Computed values

formula, symmetry, functional, remark, volume [Å³/atom], expt.
CrZrTaC3, Imm2, DFT (PBEsol), -, 10.8, -
Zr2NiGeSi, C2/m, hybrid DFT (HSE06), -, 16.3, -
NbO2I, Pnma, SevenNet-0+D3(BJ) (machine-learned potential), -, 19.5, -
2H-WTe2, P63/mmc, r²SCAN+rVV10, -, 25.8, -
Dy2CuGa, P4/mmm, DFT (r2SCAN), not the ground state, 21.8, -
CoPdNi, C2/m, r²SCAN+rVV10, -, 12.1, -
MgZnVO4, Imma, DFT (r2SCAN), -, 10.4, -
RhAgAuZn3, I4/mmm, hybrid DFT (HSE06), -, 15.1, -
Ba4CuAgO8, Cmmm, MACE-MPA-0 (machine-learned potential), -, 16.2, -
Cu2HgGeS4, Fmm2, PET-OMat-S (machine-learned potential), -, 20.4, Cu2HgGeS4 (I-42m): volume = 19.84 Å³/atom (diffraction)
LaRhAsO, P4/nmm, DFT (r2SCAN), -, 18.2, -
Cu2CdSiTe4, Fmm2, PET-OMat-S (machine-learned potential), -, 28.7, -